DFT results

Crystal	Symmetry	System	Functional	Remark	Result	lab value
Cl8F3Mn2Na7	Cmcm	-	r2SCAN+U	-	ΔH_f -2.2 eV/atom	-
Ba2O8Si2V	P4bm	-	r2SCAN+U	the magnetic order is undecided	maximum local moment m_max 0.72 Bohr magnetons; μ_0M_s 0.00 T; energy change from FM to the most stable non-FM ordering 0.0 meV per magnetic atom	-
Be2Nb3	P4/mbm	-	r2SCAN	-	magnetic moment 0.0 μB/atom	-
TlCr5Te2Se6	C2/m	-	PBE	-	maximum local moment m_max 2.78 Bohr magnetons; μ_0M_s 0.00 T; unsigned degree of spin polarisation at E_F 0.0 %; energy change from FM to the most stable non-FM ordering -0.6 meV per magnetic atom	-
CaF4Sr	P4/nmm	-	r2SCAN	-	ΔH_f -4.2 eV/atom	-
BeMgSi	Pnma	non-spin-polarized	r2SCAN	-	bulk modulus B 84 GPa	-
AgF4Pd	C2/m	-	r2SCAN	-	atomic volume 15 Å3/atom	-
Br6Cs2InSc	Fm-3m	-	HSE06	-	computed smallest valence-to-conduction band separation at the same k-point 3.20 eV	-
LiNdO2	P-4m2	-	PBEsol, harmonic	-	PBEsol frequency of the lowest zone-center optical mode (imaginary given as negative) 242 cm⁻¹; GGA-PBEsol frequency of the top Gamma-point phonon excluding the LO shift 435 cm⁻¹; lowest phonon frequency at cell-doubling q-points (PBEsol, negative if imaginary) -49 cm⁻¹; PBEsol frequency of the most unstable phonon mode (negative, or 0 if no mode is unstable) -49 cm⁻¹; ω_max (PBEsol phonons) 640 cm⁻¹	-
CH3PBr2	Cm	-	HSE06	-	computed smallest valence-to-conduction band separation at the same k-point 4.16 eV	-
Cs4Pd2Sn9	I4mm	-	PBE	-	magnetic moment 0.0 μB/atom	-
Cl3TlV	P63/mmc	-	r2SCANh	-	atomic volume 25 Å3/atom	-
Li3O4Ta	P2/c	-	HSE06	-	computed smallest valence-to-conduction band separation at the same k-point 6.15 eV	Li3O4Ta (alloy, Fm-3m): smallest direct gap 4.95 eV (diffuse reflectance)
Rb2WNF5	I4mm	-	r2SCAN	-	atomic volume 19 Å3/atom	-
AlF6Fe	Imma	-	r2SCAN+U	-	atomic volume 16 Å3/atom	-
Cl3ITl4	Pm	-	r2SCAN+rVV10	-	computed bandgap 2.4 eV	-